## orthorhombic calcium titanium oxide (CaTi$_{2}$O$_{4}$) [Cmcm], uniaxial strain ε = +1.6% along [010]
DFT-PBE results
volume: 11.0 Å^3/atom
measured: unstrained CaTi2O4 (Cmcm): volume = 10.87 Å³/atom (diffraction)

## rhombohedral silver antimonide (Ag$_{5}$Sb) [R32]
DFT-PBEsol results
volume: 17.9 Å^3/atom

## ZrTiO4 [I-4m2]
MACE-MPA-0 (machine-learned potential) results
volume: 13.4 Å^3/atom

## monoclinic GaB$_{3}$N$_{3}$P [Cm]
PBE+D3(BJ) results
heat of formation: -0.36 eV per atom